DFT results

DFT-PBEsol run on Cu2BaO2 (space group I4_1/amd), applied [100]–[001] shear of +4.5% (remark: without LO-TO splitting) finished: top optical phonon = 611 cm⁻¹
PET-OMAD-S (machine-learned potential) run on SnZr6Mg (space group P-6m2) finished: shear modulus (Hill average) = 38.63 GPa, Young's modulus (Hill average) = 101.6 GPa, elastic constant C11 = 138.4 GPa, elastic constant C12 = 74.79 GPa, elastic constant C13 = 58.69 GPa, elastic constant C33 = 164.8 GPa
BLYP run on Sn2AlCuO6 (space group R3), at 16 GPa finished: volume = 10.7 Å³ per atom
DFT-r2SCAN run on PbGe8Si3 (space group P3m1), at 4 GPa finished: lowest optical phonon at the zone centre (negative if imaginary) = 31.27 cm⁻¹
PBEsol+U run on lanthanum nickel borocarbide (space group I4/mmm) finished: density of states within about 0.2 eV of the Fermi level = 0.369 states/eV per atom
DFT-PBEsol run on Li2NaN (space group I-4m2) finished: density = 1.512 g/cm³, mean distance to the nearest neighbour = 2.058 Å, lattice constant a = 3.694 Å, lattice constant c = 8.188 Å, mean distance from the Li site to its first shell of neighbours = 1.905 Å
MACE-MPA-0 (machine-learned potential) run on GePb3 (space group I-42d) (remark: without LO-TO splitting) finished: top optical phonon = 163 cm⁻¹
DFT-PBEsol run on LaCuO2 (space group P63/mmc) finished: volume = 17.7 Å³ per atom [observed: LaCuO2 (R-3m): volume 18.10 Å³/atom (diffraction)]
DFT-HSE06 run on B2NP (space group I-42d) finished: computed band gap = 3.35 eV
DFT-PBEsol run on ZnZrMg (space group P4/nmm) finished: density of states within about 0.2 eV of the Fermi level = 0.556 states/eV per atom, shear modulus (Hill average) = 38.24 GPa, Young's modulus (Hill average) = 97.08 GPa, elastic constant C11 = 125.0 GPa, elastic constant C12 = 32.22 GPa, elastic constant C13 = 57.56 GPa
DFT-PBEsol run on NbZr2ScO8 (space group I-4) finished: energy of formation = -3.30 eV per atom
r²SCAN+D3(BJ) run on vanadium(IV) selenide (space group R-3m), constrained to the TaSe2 lattice finished: net moment = 0.35 μB per atom